First-principles data

In the lab, LiI (Fm-3m) shows a highest zone-centre phonon of 144 cm⁻¹ (film, far-infrared transmission). According to DFT-LDA, LiI (#164) (uniaxial [1-100] strain of +1%) (remark: without LO-TO splitting) has an ω_max(Γ) of 306 cm-1.
At the HSE06 hybrid DFT level, BeHgGeS4 (#82) shows a calculated energy gap of 2.64 eV.
At the r2SCAN meta-GGA level, MgSiO3 (#12) shows an electron band mass of 0.44 m₀.
According to AM05, Mg3Pd2PtGa3 (P-62m) (remark: doubtful: it relaxed to a cell whose proportions differ from the given one's by over 8%) has a volume per atom of 16.2 Å³/atom.